HfGeSi4N8 (space group Pm) | LDA | atomic volume 11.5 Å³ per atom
Ir₆YLuC₄ (space group P6/mmm) | RPBE | atomic volume 13.3 Å³ per atom
Al$_6$As$_2$PSb$_3$ (space group Cm) | CHGNet 0.3.0 (machine-learned potential) | atomic volume 25.7 Å³ per atom
Si$_3$CSn$_2$ (space group Imm2) | PBEsol | atomic volume 20.1 Å³ per atom
MnCoNi$_2$ (space group Pmmm) | MEAM (force field) (remark: not the ground state) | atomic volume 11.3 Å³ per atom
Y$_3$BiSe$_4$ (space group Pm-3m) | MACE-MPA-0 (machine-learned potential) | atomic volume 25.5 Å³ per atom
SrAlSi (space group P-6m2) | MACE-MPA-0 (machine-learned potential) | atomic volume 24.6 Å³ per atom
Ta$_3$V$_3$AsP$_5$ (space group Cm) | MACE-MPA-0 (machine-learned potential) | atomic volume 14.8 Å³ per atom
NbMo$_2$ (space group P-3m1) | PBE | atomic volume 16.4 Å³ per atom
TiSnS$_2$Se$_2$ (space group Cm) | PBE+D3(BJ) | atomic volume 22.3 Å³ per atom
thortveitite (Sc$_2$Si$_2$O$_7$) (space group C2/m) | LDA | atomic volume 11.2 Å³ per atom; vs lab value: volume 11.47 Å³/atom (diffraction)
Li$_2$TaNbO$_6$ (space group R3) | PBEsol | atomic volume 10.5 Å³ per atom
BAlNP (space group Pmc2$_1$) | PBEsol | atomic volume 11.5 Å³ per atom
In$_3$Ga$_2$Sb$_5$ (space group C2) | SevenNet-l3i5 (machine-learned potential) | atomic volume 33.7 Å³ per atom
AlGaAs$_2$ (space group P3m1) | PBEsol | atomic volume 23.0 Å³ per atom
Bi$_4$AsTe$_3$SeBr (space group Cm) | PBE+D3(BJ) | atomic volume 31.2 Å³ per atom